Simulation summary

NpO₆Rb₂Tl₃ [C2/m] by DFT (r2SCAN) => electron DOS mass mde 38 m_0, effective density of states in the conduction band at room temperature 5.8e+21 cm⁻³, energy separation to the next conduction band 0.66 eV, hole mass 1.2 m_0, hole DOS mass mdh 1.3 m_0, 300 K effective density of valence-band states NV 3.6e+19 cm⁻³
Al₉CaRh₂ [P6/mmm] by DFT (r2SCAN) => real part of the dielectric function at 633 nm 16, optical dielectric constant (imaginary part, 633 nm) 32
Ca₂O₇Ta₂ [Cmcm] by DFT (r2SCAN) => conduction-band effective mass 0.76 m_0
Hf₂RuZr [P4/mmm] by DFT (r2SCAN) => distance between the nearest hafnium and ruthenium atoms 2.80 Å, distance between the nearest hafnium and zirconium atoms 3.13 Å
Cl₅DyLiTl [C2/c] by r2SCAN+rVV10 shifted to the HSE06 gap (remark: 4f levels left out) => direct optical absorption onset E_onset at 1 μm⁻¹ 5.48 eV, calculated onset energy in excess of the band gap Eg 0.21 eV, direct optical absorption onset E_onset at 10 μm⁻¹ 5.82 eV, α_direct at λ = 589 nm 0.00 per μm, theoretical maximum power conversion efficiency of a 0.5 μm thick solar cell from direct absorption 0.0 %
C₇H₈ClNOZn [P2₁2₁2₁] by r2SCAN+rVV10 => average Bader volume per N atom 13.6 Å3, average Bader volume per H atom 6.6 Å3, average Bader volume per Zn atom 11.8 Å3, average Bader volume per C atom 9.8 Å3, average Bader volume per O atom 13.9 Å3, average Bader volume per Cl atom 34.6 Å3
Br₆CdKSb [P312] by r2SCAN+rVV10 => energy separation ΔE to the next valence band 0.74 eV
In₂MoO₁₀Te₂ [P2₁/c] by r2SCAN+rVV10 shifted to the HSE06 gap => direct optical absorption onset E_onset at 1 μm⁻¹ 3.99 eV, calculated onset energy in excess of the band gap Eg 0.07 eV, direct optical absorption onset E_onset at 10 μm⁻¹ 4.12 eV, α_direct at λ = 589 nm 0.00 per μm, theoretical maximum power conversion efficiency of a 0.5 μm thick solar cell from direct absorption 0.0 %
N₂NaNb [R3̄m] by DFT (r2SCAN) => formation enthalpy -0.99 eV/atom
Ga₂La₃Zn [P3̄m1] by DFT (r2SCAN) => Drude plasma energy ħΩ_p 2.89 eV, √⟨v_F²⟩ 3.14 ×10⁵ m/s, ρ0 × λ 25.0 ×10⁻¹⁶ Ω m², min. plasma freq. 2.86 eV, Drude plasma energy (maximum over directions) 2.96 eV, figure of merit ρλ along the optimal transport axis 23.3 ×10⁻¹⁶ Ω m²
Br₅RbTc [C2/c] by r2SCAN+rVV10 => hole DOS mass mdh 7.2 m_0, 300 K effective density of valence-band states NV 4.9e+20 cm⁻³, spacing between the uppermost valence band and the next one of like spin 0.00 eV
Sr2RhPdBi4 [Amm2] by r2SCAN+rVV10 => density of states at the Fermi level with spin-orbit coupling 0.37 per eV per atom
Au₂Cu [I4/mmm] by DFT (r2SCAN) => atomic volume 15.6 A^3/atom
full-Heusler GaNi₂Zr by DFT (r2SCAN) => number of 4p electrons per gallium atom in filled states 2.7, Ga 4p-band center vs. EF (occupied states) -3.40 eV
B₃NiTi [Cmcm] by DFT (r2SCAN) => intensity reflection coefficient at 450 nm 49 %, intensity reflection coefficient at 550 nm 55 %, intensity reflection coefficient at 633 nm 54 %, intensity reflection coefficient at 650 nm 55 %
Ca₂H₆Pd [I4/mmm] by DFT (r2SCAN) => wavelength at the reflectance minimum 410 nm, reflectance at the dip 11 %
Ga₄Ni₅Sr₂ [Fmmm] by DFT (r2SCAN) => hyperbolic spectral bandwidth Δ(ħω) 0.00 eV, average interband ε₂ between 800 and 2500 nm 42
AlCoIrZr [F4̄3m] by DFT (r2SCAN) => C11 276 GPa, C12 144 GPa, C44 103 GPa
VCr4Mn5 [P4/mmm] by DFT (r2SCAN) => bulk modulus B 89 GPa
(H₃O)₂SO₄·6H₂O [Cc] by r2SCAN+rVV10 => atomic volume 8.9 A^3/atom [observed: volume = 9.64 Å³/atom (diffraction)]
Fe₃O₁₄SbSi₂Sr₃ [P321] by r2SCAN+U => average partial charge on strontium by Bader partitioning 1.68 e, average partial charge on iron by Bader partitioning 1.89 e, average partial charge on antimony by Bader partitioning 3.08 e, average partial charge on silicon by Bader partitioning 3.30 e, average partial charge on oxygen by Bader partitioning -1.46 e
Cl₉Mn₂NaTl₃ [P3̄m1] by r2SCAN+U+rVV10 => density of states at the Fermi level with spin-orbit coupling 0.14 per eV per atom
Ir₅V [Cmmm] by DFT (r2SCAN) => atomic volume 13.9 A^3/atom
Fe₄P₄Sc₃ [Immm] by DFT (r2SCAN) => DOS(EF) 0.57 per eV per atom